Simulation summary

Q: What does LDA give for ScGe2SbSe5 [No. 156] (remark: doubtful)?
A: The mean electron effective mass is 0.54 m_e.

Q: What does PBE+D3 give for AuCu3O8 [No. 38]?
A: The density of states within about 0.4 eV of the Fermi level is 0.471 states/eV per atom.

Q: What does r²SCAN give for BaSnHf2O6 [No. 25] (+1.6% biaxial strain parallel to (001), zero out-of-plane strain)?
A: The energy relative to the unstrained cell is 7.646 meV/atom and the mean in-plane stress, positive in tension is 5.562 GPa.

Q: What does r²SCAN give for MgZn2S3 [No. 156]?
A: The volume is 20.5 Å³/atom.

Q: What does MACE-MPA-0 (machine-learned potential) give for SiC4 [No. 160] (+2% biaxial strain parallel to (0001), zero out-of-plane strain)?
A: The energy relative to the unstrained cell is 13.42 meV/atom and the mean in-plane stress, positive in tension is 13.64 GPa.

Q: What does GGA-PBEsol give for alpha-MnSO4 (spins antiparallel between neighbouring (001) planes)?
A: The largest spin moment on one atom is 4.072 μB and the energy relative to the ferromagnetic start is -23.01 meV per Mn atom.
As measured, MnSO4 (Cmcm) has an ordered moment of 4.8 μB (for Mn, 4.2 K, neutron powder diffraction).

Q: What does rVV10 give for GeBi4Te7 [P-3m1]?
A: The calculated smallest direct gap is 0.389 eV.
Measurements on it find a band gap of 0.17 eV (layered, alternating Bi2Te3 quintuple and GeBi2Te4 septuple layers, PbBi4Te7 type, single crystal, 23 K, ARPES).

Task: estimate the PBE+D3(BJ) result for In4TeSe2S [P3m1].
Answer: lowest optical phonon at the zone centre (negative if imaginary) 19.16 cm⁻¹

Task: estimate the MACE-MPA-0 (machine-learned potential) result for Ta3O2 [No. 39].
Answer: volume 14.0 Å³/atom

Q: What does PET-OMAD-S (machine-learned potential) give for WSnO4 [No. 65]?
A: The shear modulus (Hill average) is 99.69 GPa, the Young's modulus (Hill average) is 254.1 GPa, the Poisson's ratio (Hill average) is 0.274, the longitudinal speed of sound in a polycrystal is 6.134 km/s, the transverse speed of sound in a polycrystal is 3.421 km/s and the elastic Debye temperature is 496.6 K.

Q: What does rigid-ion Morse (force field) give for α-quartz SiO2?
A: The elastic constant C44 is 49.41 GPa, the Poisson's ratio (Hill average) is 0.105, the longitudinal speed of sound in a polycrystal is 5.932 km/s, the transverse speed of sound in a polycrystal is 3.939 km/s and the elastic Debye temperature is 550.2 K.
Measurements on it find a C44 of 58.2 GPa (α-quartz, single crystal, constant electric field), a Poisson's ratio of 0.078 (α-quartz, 298 K, isotropic aggregate average from single-crystal elastic constants), a longitudinal speed of sound of 5.8 km/s (quartz), a transverse speed of sound of 4.09 km/s (295 K, Voigt-Reuss-Hill average of measured elastic constants) and a Debye temperature of 572 K (α, calorimetric, from low-temperature specific heat).

Task: estimate the r²SCAN result for TaSiCSn [No. 25] (external pressure of 7.5 GPa).
Answer: density of states within about 0.2 eV of the Fermi level 0.486 states/eV per atom and mean Fermi velocity 4.224 10⁵ m/s

Task: estimate the GGA-PBEsol result for TiNbMoSi6 [No. 3] ((001) in-plane biaxial strain of -1.2%).
Answer: density of states within about 0.2 eV of the Fermi level 0.339 states/eV per atom, energy relative to the unstrained cell 6.244 meV/atom and mean in-plane stress, positive in tension -5.854 GPa

Task: estimate the LDA result for Zn3InGaO6 [R3m].
Answer: volume 11.5 Å³/atom

Task: estimate the GGA-PBEsol result for As2SiO5 [No. 36].
Answer: calculated smallest direct gap 3.369 eV

Task: estimate the HSE result for Al4Se3S [No. 156].
Answer: calculated smallest direct gap 3.034 eV

Q: What does HSE06@PBE give for K2BaSnO4 [No. 12]?
A: The calculated band gap is 3.34 eV.

Task: estimate the optB88-vdW result for PbCd3Te4 [No. 160].
Answer: mean electron effective mass 0.16 m_e

Q: What does GGA-PBEsol give for HfZr3N4 [P-6m2] (-1.5% biaxial strain in the (0001) plane)?
A: The lattice constant a is 3.107 Å, the lattice constant c is 10.94 Å, the density is 9.231 g/cm³, the mean distance to the nearest neighbour is 2.249 Å, the shortest distance from Hf to its first shell of neighbours is 2.237 Å and the longest distance from Hf to its first shell of neighbours is 2.237 Å.

Task: estimate the optB88-vdW result for HgZnSn2O6 [No. 146].
Answer: volume 12.9 Å³/atom

Q: What does GGA-PBEsol give for InBP2 [No. 160]?
A: The formation energy is 0.15 eV/atom.

Q: What does GGA-PBEsol give for ZrPtSi2 [No. 26] ([010] axis strained by +2%, remaining dimensions unchanged)?
A: The density of states within about 0.2 eV of the Fermi level is 0.499 states/eV per atom, the energy relative to the unstrained cell is 6.008 meV/atom and the uniaxial stress, positive in tension is 5.891 GPa.

Task: estimate the SevenNet-l3i5 (machine-learned potential) result for černýite (Cu2CdSnS4) ((001) in-plane biaxial strain of -2.4%).
Answer: energy relative to the unstrained cell 5.054 meV/atom and mean in-plane stress, positive in tension -1.571 GPa

Q: What does rVV10 give for SnGe3S2Se2 [Pm] (+2.4% biaxial strain in the (001) plane)?
A: The lattice constant a is 4.570 Å, the lattice constant b is 4.014 Å, the lattice constant c is 11.06 Å, the density is 4.572 g/cm³, the mean distance to the nearest neighbour is 2.542 Å and the shortest distance from Sn to its first shell of neighbours is 2.707 Å.